First-principles data

1. PtPdSi4 (space group R-3m): r2SCAN average volume per atom 16.0 Å³ per atom
2. Co8Pt3 (space group C2/m): PBEsol lowest optical-branch frequency at the BZ center (negative for an imaginary mode) 81.07 1/cm
3. Cu8Sn (space group I4/mmm), (001) surface, 7.4 Å film: PBEsol (remark: doubtful: the k-mesh, or the interpolation on it, may be too coarse) workfunction 4.60 eV
4. Ba4SeSTe2 (space group Pmm2): DD-RSH-CAM calculated band gap 2.79 eV
5. titanium(IV) telluride (space group P63mc), sheet, 4 ML: r²SCAN+D3(BJ) workfunction 4.98 eV; vs observed: TiTe2 (1T-CdI2 type, P-3m1): work function = 5.5 eV ((001) face, very-low-energy electron diffraction)
6. Y2C3N6 (space group R-3c), Ti(Y) center, 1 out of 8: PBEsol calculated max. energy gap near EF 2.815 eV, calculated energy separation between the highest filled and lowest empty states 0.110 eV
7. InGaAl3As5 (space group Cm), neutral Cu(i) center, 30-atom cell, chemical potentials of the pure elements: HSE06 (remark: doubtful: it includes the strain energy of another functional's geometry) formation energy 2.12 eV
8. Sr2Au2Al (space group Fdd2): LDA (remark: doubtful: it includes the strain energy of another functional's geometry) formation enthalpy -0.68 eV atom⁻¹
9. TiTa2Mo (space group Immm): LDA (VWN) density of electronic states g(E) within roughly 0.2 eV on either side of the Fermi level 1.149 states/eV per atom, average vF 3.940 10⁵ m/s
10. In8Al (space group I4/mmm): HSE06 (remark: doubtful) density of electronic states g(E) within roughly 0.2 eV on either side of the Fermi level 0.378 states/eV per atom
11. Ag5Al2 (space group R-3m), (10-11) surface, 7.5 Å film: vdW-DF-C09 (remark: doubtful: the cells may differ in a second way, such as a distortion that only some of them made, so their differences needn't come from the stated change) density of electronic states g(E) within roughly 0.2 eV on either side of the Fermi level 0.401 states/eV per atom
12. Mo3MnGa2C2 (space group P3m1), neutral Mo vacancy (site 1 of 3), 32-atom cell, from the pure elements: r2SCAN formation energy 1.53 eV
13. MgNi4Al8 (space group C2/m), neutral Mg(Ni) center, simulation box of 26 atoms: PBEsol density of electronic states g(E) within roughly 0.4 eV on either side of the Fermi level 0.306 states/eV per atom
14. Pt13Ag3 (space group Amm2), neutral Pt vacancy (site 6 of 7), 32-atom cell: r2SCAN average outward movement of the atoms coordinating the defect site -0.047 Å, largest atomic shift in the host crystal 0.149 Å
15. PdSeI2 (space group P-1): PBEsol cell parameter a 4.076 Å, unit-cell parameter b 6.856 Å, lattice constant c 8.845 Å, density 6.470 g/cm³, mean nearest-neighbour (NN) spacing 2.552 Å, smallest interatomic separation 2.439 Å
16. PdCu2Sn4 (space group R-3m), (10-11) surface, 3.7 Å film: PBEsol workfunction 4.52 eV
17. Ba2HfZrSn4O14 (space group C2): MACE-MPA-0 (machine-learned potential) polycrystalline transverse sound velocity 2.229 km/s, elastic Debye temperature θD 290.5 K
18. beta-NaFeO2-type magnesium silicon nitride, Ir(Mg) center, 1 out of 8: r2SCAN total spin magnetic moment of the cell 1 μ_B, highest spin moment of any atom 0.488 μ_B
19. MgCrF6 (space group P312), (11-20) face, 4.8-Å-thick slab: PBEsol electron affinity 7.44 eV
20. K3NbSeTe3 (space group R3m), neutral V(Te) center, simulation box of 32 atoms: DD-r²SCANH (remark: doubtful) calculated max. energy gap near EF 1.341 eV, calculated energy separation between the highest filled and lowest empty states 1.341 eV
21. MgSc3Au2 (space group P4/mmm), neutral V(Sc) center (13-fold site), simulation box of 54 atoms: r2SCAN density of electronic states g(E) within roughly 0.4 eV on either side of the Fermi level 0.747 states/eV per atom
22. Sr2SI2 (space group C2/m): r²SCAN+D3(BJ) average volume per atom 36.9 Å³ per atom
23. RhPt4 (space group I4/m): r2SCAN formation enthalpy -0.01 eV atom⁻¹
24. Ta2W (space group P-3m1), (10-11) face, 9.2-Å-thick slab: LDA workfunction 3.75 eV